When NbTe2Br2 (P-1) (biaxial ε∥ = +3%, (001) plane) is calculated with r2SCAN+D3(BJ), the lattice parameter along the a axis is 7.000 Å, the cell length b is 7.244 Å, the unit-cell parameter c is 7.682 Å, the ρ_calc is 5.503 g/cm3, the mean nearest-neighbour distance is 2.765 Å and the min. Br–1NN distance is 2.834 Å.

When LiHSe (Cc) (-1.6% strain applied along the [001] axis) is calculated with HSE06, the lattice parameter along the a axis is 5.894 Å, the cell length b is 5.895 Å, the unit-cell parameter c is 6.293 Å, the ρ_calc is 2.645 g/cm3, the mean nearest-neighbour distance is 1.844 Å and the min. H–1NN distance is 1.467 Å.

We ran r²SCAN on ZnZrMg (P4/nmm) (biaxial ε∥ = +2.4%, (001) plane) and found that its lattice parameter along the a axis is 3.196 Å, its unit-cell parameter c is 11.51 Å, its ρ_calc is 5.111 g/cm3, its mean nearest-neighbour distance is 2.844 Å, its min. Zr–1NN distance is 2.926 Å and its maximum first-shell bond length around zirconium is 3.219 Å.

We ran HSE06 on Zn2Hg2MgS5 (Imm2) and found that its lattice parameter along the a axis is 3.993 Å, its cell length b is 3.997 Å, its unit-cell parameter c is 28.55 Å, its ρ_calc is 5.223 g/cm3 and its mean nearest-neighbour distance is 2.439 Å.

When InZr7 (Fm-3m) is calculated with r²SCAN, the lattice parameter along the a axis is 9.027 Å, the ρ_calc is 6.802 g/cm3 and the mean nearest-neighbour distance is 3.192 Å.

When InK3Br4 (I4/mmm) (biaxial ε∥ = +3.6%, (001) plane) is calculated with r²SCAN, the lattice parameter along the a axis is 6.846 Å, the unit-cell parameter c is 13.12 Å, the ρ_calc is 2.980 g/cm3, the mean nearest-neighbour distance is 3.278 Å, the min. In–1NN distance is 3.288 Å and the maximum first-shell bond length around indium is 3.423 Å.

When MoV5 (P-3m1) (biaxial ε∥ = +1.2%, (0001) plane) is calculated with r²SCAN, the lattice parameter along the a axis is 4.303 Å, the unit-cell parameter c is 5.109 Å, the ρ_calc is 7.106 g/cm3, the mean nearest-neighbour distance is 2.512 Å, the min. V–1NN distance is 2.491 Å and the maximum first-shell bond length around vanadium is 3.052 Å.

We ran r²SCAN on Nb2Al (P63/mmc) and found that its lattice parameter along the a axis is 4.671 Å, its unit-cell parameter c is 5.458 Å, its ρ_calc is 6.852 g/cm3 and its mean nearest-neighbour distance is 2.708 Å. Experimentally, Nb2Al (P42/mnm) has a density of 6.895 g/cm³ (X-ray).

When cristobalite-type PNO (I212121) (biaxial ε∥ = +1%, (010) plane) is calculated with r²SCAN, the lattice parameter along the a axis is 4.485 Å, the cell length b is 4.769 Å, the unit-cell parameter c is 7.085 Å, the ρ_calc is 2.673 g/cm3, the mean nearest-neighbour distance is 1.571 Å and the min. O–1NN distance is 1.595 Å.

We ran r2SCAN+rVV10 on Ti4S2Se5Te (P3m1) and found that its lattice parameter along the a axis is 3.532 Å, its unit-cell parameter c is 24.43 Å, its ρ_calc is 4.897 g/cm3 and its mean nearest-neighbour distance is 2.523 Å.

We ran r²SCAN on AgCu2I4 (P-42m) (-2.4% biaxial strain in the (001) plane) and found that its lattice parameter along the a axis is 5.843 Å, its unit-cell parameter c is 6.587 Å, its ρ_calc is 5.483 g/cm3, its mean nearest-neighbour distance is 2.611 Å, its min. Ag–1NN distance is 2.793 Å and its maximum first-shell bond length around silver is 2.793 Å.

We ran r²SCAN on InPd (Pm-3m) and found that its lattice parameter along the a axis is 3.272 Å, its ρ_calc is 10.49 g/cm3, its mean nearest-neighbour distance is 2.834 Å and its In–neighbour distance averaged over the 8 closest atoms is 2.834 Å. Experimentally, it has a = 3.243 Å.

We ran r²SCAN on VNb2HfN4 (P3m1) and found that its lattice parameter along the a axis is 2.965 Å, its unit-cell parameter c is 10.90 Å, its ρ_calc is 9.428 g/cm3 and its mean nearest-neighbour distance is 2.168 Å.

We ran r²SCAN on InMgCa (P4/nmm) and found that its lattice parameter along the a axis is 4.487 Å, its unit-cell parameter c is 8.300 Å, its ρ_calc is 3.561 g/cm3, its mean nearest-neighbour distance is 3.113 Å, its min. Ca–1NN distance is 3.286 Å and its maximum first-shell bond length around calcium is 4.057 Å.

When Nb3HfS6 (R-3) is calculated with HSE06, the lattice parameter along the a axis is 9.268 Å, the unit-cell parameter c is 17.05 Å, the ρ_calc is 5.103 g/cm3, the mean nearest-neighbour distance is 2.436 Å and the Nb–neighbour distance averaged over the 9 closest atoms is 2.738 Å.

We ran HSE06+D3 on C5N4 (R3c) (external pressure of 1.5 GPa) and found that its lattice parameter along the a axis is 8.566 Å, its unit-cell parameter c is 11.22 Å, its ρ_calc is 1.622 g/cm3, its mean nearest-neighbour distance is 1.183 Å, its min. C–1NN distance is 1.146 Å and its maximum first-shell bond length around carbon is 1.476 Å. When C5N4 (R3c) at ambient pressure is measured, a = 9.062, c = 11.625 Å.